Calculated properties

Formula, Symmetry, Case, Method, Remark, Result, measured
chalcopyrite cadmium tin diarsenide, -, "Zr_Sn, 25% Zr", rev-vdW-DF2, -, theoretical E_gap (HOMO-LUMO) 0.143 eV, -
CaPdIn2, Cmcm, "(001) surface, 11.6 Å film", r2SCAN+SOC, -, vacuum work function 4.14 eV, -
HgCd2, I4/mmm, "(001) surface, 8.7 Å film", LDA, -, vacuum work function 4.20 eV, -
trigonal Ge1 Hf3 Si2 Ti3, P31m, "Ta_Hf, 1 in 9", optB88-vdW, -, "near-Fermi-level density of states (DOS, window half-width ≈ 0.4 eV) 0.630 states/eV per atom", -
cubic Mn1 Ni3 S4, P4̄3m, "Ag_Mn, 1 in 4", r2SCAN, doubtful, substitution energy 4.06 eV, -
Hf3RhCo2, P4/mmm, "(101) surface, 11.9 Å film", N12, -, "near-Fermi-level density of states (DOS, window half-width ≈ 0.2 eV) 0.955 states/eV per atom; spin polarization P close to the Fermi level -7.62 %; maximum local spin moment 1.007 μB", -
rhombohedral ordered TiPtGe₀.₂₅Si₀.₇₅, R3m, "neutral V_Si (site 3 of 3), 36-atom cell", r2SCAN, -, total magnetization of the cell 2 μB; maximum local spin moment 0.299 μB, -
stannite-type Cu₂HgSnTe₄, -, "Cd_Cu, 1 in 8", r2SCAN, -, a 6.322 angstrom; cell length c 12.46 angstrom; average distance from the dopant site to its 4 nearest neighbors 2.827 angstrom; relative change in volume per atom 2.780 %, -
rhombohedral In1 Li1 O6 Pb2, R3, "Sn_In, 1 in 4", HSE06, -, theoretical largest energy gap near the Fermi level 1.363 eV; theoretical E_gap (HOMO-LUMO) 0.000 eV, -
I1 La1 Pt1, -, two-dimensional structure, HSE06, -, electron affinity 3.82 eV, -
NbMn2S6, C2/m, "sheet, 1 layer", rVV10, -, formation energy from the elements -0.75 eV/atom, -
tetragonal Ag1 Cu1 Sn1 Te4 Zn1, I4̄, "Au_Zn, 1 in 5", r2SCAN, -, substitution energy 0.99 eV, -
Cu1 Sn2 Sr1, -, "(001)-oriented film, about 9 Å thick", PBEsol, -, vacuum work function 3.95 eV, -
orthorhombic O3 V1 Zn1, Pnma, "(0 0 1)-oriented surface, 10.1 Å film", PBEsol, -, "near-Fermi-level density of states (DOS, window half-width ≈ 0.2 eV) 0.335 states/eV per atom; spin polarization P close to the Fermi level 99.17 %; maximum local spin moment 1.143 μB", -
cubic Ag1 Al1 Cu1 Sc1, F4̄3m, "neutral V_Al, 32-atom cell, from the pure elements", PET-MAD-S 1.6 (machine-learned potential), -, defect formation energy 2.15 eV, -
Mg3Cd2ZnTe6, P-4m2, "Bi substituting for Te (site 2 of 3), 1 in 24", HSE06, doubtful, theoretical largest energy gap near the Fermi level 1.250 eV; total magnetization of the cell 1 μB; maximum local spin moment 0.333 μB, -
cubic ordered Zn₀.₂₅Cd₀.₇₅Se, P4̄3m, "vanadium incorporated on the zinc sublattice, 1 in 4", PBEsol, -, substitution energy 1.46 eV, -
β-YPS, -, "Mo_Si, 1 in 6", vdW-DF-C09, doubtful: it includes the strain energy of another functional's geometry, substitution energy 4.75 eV, -
tetragonal Si1 Te1 V1, P4/nmm, "I_Te, 1 in 8", HSE06+D3(BJ), -, substitution energy 0.27 eV, -
rhombohedral Al1 N4 Sc2 Y1, R3̄m, "neutral V_N (next to 3 Sc and 3 Y), 32-atom cell, from the pure elements", r2SCAN, -, defect formation energy 4.19 eV, -
MgCuZn2Se4, I-42m, "(100) surface, 11.2 Å film", r2SCAN+D3(BJ), -, E_vac − E_VBM 5.27 eV, -
vanadium(IV) oxide(R), -, "(1 1 0)-oriented surface, 6.4 Å film", r2SCAN, -, vacuum work function 5.56 eV, VO2 (P21/c): work function = 4.81 eV
monoclinic SrS₂ (strontium disulfide), C2/c, "(0 1 0)-oriented surface, 4.5 Å film", r2SCAN+rVV10, -, theoretical Eg 1.93 eV, "SrS2 (C2/c): band gap = 2.47 eV (nanostructure, diffuse reflectance)"
Sr4Zn, I4/m, -, r2SCAN, -, "near-Fermi-level density of states (DOS, window half-width ≈ 0.2 eV) 1.130 states/eV per atom", -
tetragonal ordered Hg₀.₅Zn₀.₅Se, I4̄2d, -, r2SCAN, -, volume 25.8 Å³/atom, -
monoclinic ordered In₀.₃₇₅Ga₀.₆₂₅Se₀.₇₅S₀.₂₅, Pm, "Si_Ga (site 4 of 5), 1 in 10", r2SCAN+D3(BJ)-ATM, doubtful, total magnetization of the cell 0.111 μB; maximum local spin moment 0.018 μB, -
SrCa2NSb, P4/mmm, -, HSE06, -, theoretical Eg 0.94 eV, -
orthorhombic GaVO₄ (gallium orthovanadate), Pnc2, "Si_Ga, 12.5% Si", vdW-DF2, -, total magnetization of the cell 1 μB; maximum local spin moment 0.302 μB, -
pyrochlore Lu2Ti2O7, Fd-3m, "W substituting for Ti, 1 in 8", TM, "doubtful: the moment doesn't fit the electron count, so bands are partly filled on this k-mesh", total magnetization of the cell 1.888 μB; maximum local spin moment 1.092 μB, -
hexagonal Au5 Cu1, P6̄2m, "(101̄0)-oriented surface, 8.5 Å film", HSE06, -, vacuum work function 4.90 eV, -
Ba2LaRuO6, P-1, "Rb substituting for Ba, 1 in 6", r2SCAN, not the ground state, a 6.043 angstrom; lattice constant b 6.043 angstrom; cell length c 6.054 angstrom; average distance from the dopant site to its 12 nearest neighbors 3.118 angstrom; relative change in volume per atom -0.029 %, -
trigonal As2 Cl9 Cs3, P3̄m1, "neutral V_Cs (site 2 of 2), 28-atom cell", PBEsol, -, theoretical largest energy gap near the Fermi level 2.436 eV; theoretical E_gap (HOMO-LUMO) 0.000 eV, -